Simulation summary

We ran SevenNet-0 (machine-learned potential) on cristobalite-type germania (space group P41212, tetragonal) and found that its V/N is 15.8 Å^3/atom. In the lab, GeO2 (P42/mnm) shows a volume of 9.20 Å³/atom (diffraction).

When delta′-niobium mononitride (space group P63/mmc, hexagonal) is calculated with PET-OMAD-S (machine-learned potential), the V/N is 10.4 Å^3/atom. As measured, it has a volume of 10.55 Å³/atom (diffraction).

We ran PET-OMat-S (machine-learned potential) on ordered Ba0.5Sr0.5TiO3 (space group I4mm, tetragonal) and found that its V/N is 12.9 Å^3/atom.

We ran MACE-MPA-0 (machine-learned potential) on ordered Mg0.5Zn0.5Sc2S4 (space group F-43m, cubic) and found that its V/N is 21.5 Å^3/atom.